DFT results

Crystal  Space group  Theory  Remark  ΔH<sub>f</sub> [eV per atom]  experiment
Zn<sub>2</sub>CdMgO<sub>4</sub>  #6  MACE-MPA-0 (machine-learned potential)  -  -1.75  -
AlGa<sub>2</sub>NP<sub>2</sub>  #44  PET-OMat-S (machine-learned potential)  -  -0.45  -
Al<sub>6</sub>GaP<sub>7</sub>  #160  DFT-PBE  doubtful: it includes the strain energy of another functional's geometry  -0.61  -
PNbO<sub>4</sub>  #65  DFT (LDA)  -  -2.42  -
SnZrTe<sub>4</sub>  #10  rev-vdW-DF2  -  -0.46  -
AuIn5S8  F-43m  PET-MAD-S 1.6 (machine-learned potential)  -  -0.70  -
ordered Ga<sub>0.2</sub>Al<sub>0.8</sub>P  #160  rVV10  doubtful: it includes the strain energy of another functional's geometry  -0.62  -
Tl3ZnCl5  I4/mcm  DFT-r2SCAN  doubtful: it includes the strain energy of another functional's geometry  -1.27  -
MoN  #194  AM05  doubtful: it includes the strain energy of another functional's geometry  -0.72  MoN (phase not stated): formation enthalpy -70 kJ/mol
Pb<sub>3</sub>CoS<sub>4</sub>  #65  SevenNet-0 (machine-learned potential)  not the ground state  -0.28  -
MnFe2CoPt8  Pmm2  MACE-MPA-0 (machine-learned potential)  -  -0.24  -
Zn<sub>2</sub>SnPb<sub>2</sub>S<sub>5</sub>  #160  DFT (LDA)  -  -0.59  -
Mg2PtLi  P63/mmc  DFT-PBEsol  -  -0.48  -
ordered Ge<sub>0.5</sub>Si<sub>0.5</sub>O<sub>2</sub>  #216  DFT-PBEsol  doubtful: it includes the strain energy of another functional's geometry  -2.10  -
Sb<sub>2</sub>SeTe<sub>2</sub>  #160  PBE+D3(BJ)  -  -0.16  -
wurtzite GaN  P63mc  PET-OMAD-S+D3(BJ) (machine-learned potential)  -  -0.68  formation enthalpy -160 kJ/mol (298 K, thermochemical tables)
Cu2NF  P-4m2  DFT-PBEsol  -  -0.19  -
Rb4Br3Cl  Pm-3m  MS2  doubtful: it includes the strain energy of another functional's geometry  -1.95  -
PbSb<sub>2</sub>S<sub>2</sub>Te<sub>2</sub>  #160  DFT (LDA)  -  -0.14  -
GaInNAs  #160  DFT-PBE  -  -0.07  -
ordered In<sub>0.2</sub>Al<sub>0.8</sub>Sb  #160  MACE-MPA-0 (machine-learned potential)  -  -0.15  -
TiZr<sub>2</sub>Pb<sub>3</sub>O<sub>9</sub>  #6  DFT-PBE  doubtful: it includes the strain energy of another functional's geometry  -2.40  -
Ti<sub>3</sub>SrBa<sub>2</sub>O<sub>9</sub>  #6  MACE-MPA-0 (machine-learned potential)  -  -3.25  -
Pb2CdBr6  P3m1  DFT (LDA)  -  -1.12  -
Sb<sub>2</sub>Sn<sub>2</sub>O<sub>7</sub>  #227  DFT-PBEsol  -  -1.43  -
SnSb<sub>2</sub>Se<sub>2</sub>Te<sub>2</sub>  #160  PET-OMat-S (machine-learned potential)  doubtful: it includes the strain energy of another functional's geometry  -0.23  -
Al<sub>6</sub>GaSbAs<sub>6</sub>  #44  PET-OMAD-S+D3(BJ) (machine-learned potential)  -  -0.29  -
fergusonite TaLuO<sub>4</sub>  #15  DFT-r2SCAN  -  -3.55  -
Mg6S3SeTe2  P3m1  DFT (LDA)  -  -1.21  -
AlScO<sub>3</sub>  #12  MACE-MPA-0 (machine-learned potential)  -  -3.34  -
TeMoO6  I4/m  TPSS  doubtful: it includes the strain energy of another functional's geometry  -1.28  -
MgZnO2  R-3m  DFT-r2SCAN  doubtful: it includes the strain energy of another functional's geometry  -2.29  -